Compound	Space group	System	Functional	Remark	Result	observed
CoPt3	Pm-3m	-	PET-OMat-S (machine-learned potential)	-	shear modulus (Hill average) 80.51 GPa; Young's modulus (Hill average) 214.8 GPa; elastic constant C11 291.1 GPa; elastic constant C12 177.2 GPa; elastic constant C44 101.6 GPa; Poisson's ratio (Hill average) 0.334	C11 297 GPa (L12 ordered (Cu3Au type), single crystal, 300 K, inelastic neutron scattering), C44 102 GPa (L12 ordered (Cu3Au type), single crystal, 300 K, inelastic neutron scattering)
BaCoC₂O₆	R3̄m	spins alternating (10-11) planes	HSE06	doubtful: the cells may be in different spin or electronic states, so their differences needn't come from the stated change	computed band gap 4.63 eV	-